Simulation summary

We ran DFT-r2SCAN on AcRhRuO$_{6}$ (space group No. 149) and found that its site-projected magnetic moment of Rh is -0.32 Bohr magnetons and its site-projected magnetic moment of Ru is 1.39 Bohr magnetons. We ran r²SCAN+U on KMn(PO$_{4}$)$_{2}$ (space group No. 2) and found that its site-projected magnetic moment of Mn is 2.60 Bohr magnetons. When Y12Ru6Sn (space group Im-3) is calculated with DFT-r2SCAN, the site-projected magnetic moment of Y is 0.03 Bohr magnetons, the site-projected magnetic moment of Ru is 0.05 Bohr magnetons and the site-projected magnetic moment of Sn is -0.03 Bohr magnetons. When Cr3MnAl2 (space group P4mm) is calculated with DFT-r2SCAN, the site-projected magnetic moment of Mn is 3.32 Bohr magnetons. We ran r²SCAN+U on Ag$_{2}$CuHgF$_{6}$ (space group No. 14) and found that its site-projected magnetic moment of Cu is 0.79 Bohr magnetons. When FeCo2 (space group C2/m) is calculated with DFT-r2SCAN, the site-projected magnetic moment of Fe is 2.94 Bohr magnetons. We ran r²SCAN+U on NiPdNpO$_{6}$ (space group No. 163) and found that its site-projected magnetic moment of Ni is 1.69 Bohr magnetons and its site-projected magnetic moment of Np is 1.07 Bohr magnetons. We ran DFT-r2SCAN on Na$_{2}$MgRhF$_{8}$ (space group No. 65) and found that its site-projected magnetic moment of Rh is 0.57 Bohr magnetons. When Laves phase U$_{2}$Fe$_{3}$Ge is calculated with DFT-r2SCAN, the site-projected magnetic moment of U is -1.77 Bohr magnetons and the site-projected magnetic moment of Fe is 2.33 Bohr magnetons. Experimentally, it has an ordered moment of 0.5 μB (hexagonal ternary Laves phase with Kagome lattice, for U, earlier magnetization measurements). We ran DFT-r2SCAN on Ni$_{6}$RhGa (space group No. 12) and found that its site-projected magnetic moment of Rh is 0.78 Bohr magnetons and its site-projected magnetic moment of Ga is -0.03 Bohr magnetons. When La$_{2}$Ni$_{15}$Rh$_{2}$ (space group No. 166) is calculated with DFT-r2SCAN, the site-projected magnetic moment of La is -0.11 Bohr magnetons and the site-projected magnetic moment of Rh is 0.66 Bohr magnetons. When YMnRuC$_{2}$ (space group No. 119) is calculated with DFT-r2SCAN, the site-projected magnetic moment of Y is -0.10 Bohr magnetons, the site-projected magnetic moment of Mn is 2.40 Bohr magnetons, the site-projected magnetic moment of Ru is 0.07 Bohr magnetons and the site-projected magnetic moment of C is -0.07 Bohr magnetons. We ran DFT-r2SCAN on Ba$_{2}$AmB$_{6}$O$_{12}$ (space group No. 148) and found that its site-projected magnetic moment of Am is 6.28 Bohr magnetons. We ran DFT-r2SCAN on Sc$_{2}$Mn$_{3}$Ir (space group No. 12) and found that its site-projected magnetic moment of Sc is -0.24 Bohr magnetons and its site-projected magnetic moment of Ir is 0.08 Bohr magnetons. When MnPdAsO$_{6}$ (space group No. 15) is calculated with r²SCAN+U, the site-projected magnetic moment of Mn is 3.45 Bohr magnetons and the site-projected magnetic moment of Pd is 0.03 Bohr magnetons. When V$_{3}$CrFe$_{2}$ (space group No. 123) is calculated with DFT-r2SCAN, the site-projected magnetic moment of Cr is 1.86 Bohr magnetons and the site-projected magnetic moment of Fe is 2.47 Bohr magnetons. When K3PuO4(OH)2·2H2O (space group P21/c) is calculated with DFT-r2SCAN, the site-projected magnetic moment of Pu is 1.00 Bohr magnetons. We ran r²SCAN+rVV10 on K₃Cr₂UTe₆ (space group C2/m, No. 12) and found that its site-projected magnetic moment of Cr is 3.41 Bohr magnetons and its site-projected magnetic moment of U is 2.51 Bohr magnetons. When AcRhPO (space group No. 129) is calculated with DFT-r2SCAN, the site-projected magnetic moment of Rh is 0.33 Bohr magnetons and the site-projected magnetic moment of P is 0.03 Bohr magnetons. We ran DFT-r2SCAN on Np$_{2}$Au$_{3}$Al$_{4}$Si$_{2}$ (space group No. 65) and found that its site-projected magnetic moment of Np is 3.77 Bohr magnetons and its site-projected magnetic moment of Si is -0.04 Bohr magnetons. When Na$_{2}$CaCuF$_{6}$ (space group No. 14) is calculated with r²SCAN+U, the site-projected magnetic moment of Cu is 0.82 Bohr magnetons. When Mn$_{2}$FeSi (space group No. 139) is calculated with DFT-r2SCAN, the site-projected magnetic moment of Fe is 1.67 Bohr magnetons. When Na2CuMnCl6 (space group P1) is calculated with r²SCAN+U, the site-projected magnetic moment of Cu is -0.59 Bohr magnetons and the site-projected magnetic moment of Mn is 4.42 Bohr magnetons. We ran r²SCAN+rVV10 on Li$_{3}$Cr$_{2}$PaTe$_{6}$ (space group No. 12) and found that its site-projected magnetic moment of Cr is 3.63 Bohr magnetons and its site-projected magnetic moment of Pa is 0.81 Bohr magnetons. We ran r²SCAN+rVV10 on Ag₂MnInSe₄ (space group I-4, No. 82) and found that its site-projected magnetic moment of Mn is 4.01 Bohr magnetons and its site-projected magnetic moment of Se is -0.07 Bohr magnetons. We ran DFT-r2SCAN on VNiRh$_{2}$ (space group No. 123) and found that its site-projected magnetic moment of V is -0.48 Bohr magnetons, its site-projected magnetic moment of Ni is 0.63 Bohr magnetons and its site-projected magnetic moment of Rh is 0.33 Bohr magnetons. We ran DFT-r2SCAN on Fe$_{2}$Pt$_{8}$In (space group No. 12) and found that its site-projected magnetic moment of Fe is 3.46 Bohr magnetons. When AgCrIO$_{6}$ (space group No. 163) is calculated with DFT-r2SCAN, the site-projected magnetic moment of Ag is -0.25 Bohr magnetons and the site-projected magnetic moment of Cr is 1.99 Bohr magnetons. We ran DFT-r2SCAN on Ba$_{4}$IrIn (space group No. 15) and found that its site-projected magnetic moment of In is -0.14 Bohr magnetons. When Ti6WFe5 (space group Immm) is calculated with DFT-r2SCAN, the site-projected magnetic moment of W is 0.40 Bohr magnetons. We ran DFT-r2SCAN on NiGaS2 (space group I212121) and found that its site-projected magnetic moment of Ni is 0.88 Bohr magnetons. We ran DFT-r2SCAN on PuZnPN (space group No. 166) and found that its site-projected magnetic moment of Pu is 3.78 Bohr magnetons, its site-projected magnetic moment of P is -0.09 Bohr magnetons and its site-projected magnetic moment of N is -0.33 Bohr magnetons.